NiAgCu6 [P2/m] by EAM (force field) (remark: without LO-TO splitting) -> top zone-centre optical mode 269 1/cm
SbCl₅ [#14] by LDA (remark: without LO-TO splitting) -> top zone-centre optical mode 367 1/cm
ordered K₀.₅Na₀.₅TaO₃ [#38] by PBEsol (remark: without LO-TO splitting) -> top zone-centre optical mode 875 1/cm
Mn₃FeCo₄ [#123] by MEAM (force field) (remark: without LO-TO splitting) -> top zone-centre optical mode 284 1/cm
FeNi4In5 [P4/mmm] by MACE-MPA-0 (machine-learned potential) (remark: without LO-TO splitting) -> top zone-centre optical mode 170 1/cm
HgGaSbSe [#160] by SG4 (remark: without LO-TO splitting) -> top zone-centre optical mode 229 1/cm
C₅H₅NO₃ [#62] by r2SCAN+D3(BJ) (remark: without LO-TO splitting) -> top zone-centre optical mode 3218 1/cm
Cd2SeTe [P-4m2], +3% uniaxial strain along [100] by Stillinger-Weber (force field) (remark: without LO-TO splitting) -> top zone-centre optical mode 240 1/cm
InAlO3 [R3c], -3% biaxial strain in the (10-10) plane by PBEsol (remark: without LO-TO splitting) -> top zone-centre optical mode 724 1/cm
wolframite-type MgWO4 [P2/c], +1.5% uniaxial strain along [100] by PBEsol (remark: without LO-TO splitting) -> top zone-centre optical mode 896 1/cm [experimental value: unstrained MgWO4 (P2/c): highest zone-centre phonon 917 cm⁻¹ (Raman spectroscopy)]
ULa₂O₆ [#164] by PBEsol (remark: without LO-TO splitting) -> top zone-centre optical mode 665 1/cm
MgHg₂Te₃ [#44] by r²SCAN (remark: without LO-TO splitting) -> top zone-centre optical mode 246 1/cm